Calculated properties

Within r²SCAN, pyrite-type GeN2 is found to have a calculated E_gap of 3.0 eV. Within HSE06, InO (indium oxide) (space group I4/mmm) is found to have a calculated E_gap of 1.6 eV. Mo3MnB4 (space group Pm) was studied in r²SCAN, where its calculated E_gap equals 0.0 eV. Ga4As3P (space group P-43m) was studied in HSE06, where its calculated E_gap equals 1.7 eV. Experiment gives Ga4As3P (alloy, F-43m) a band gap of 1.72 eV (film, photoluminescence).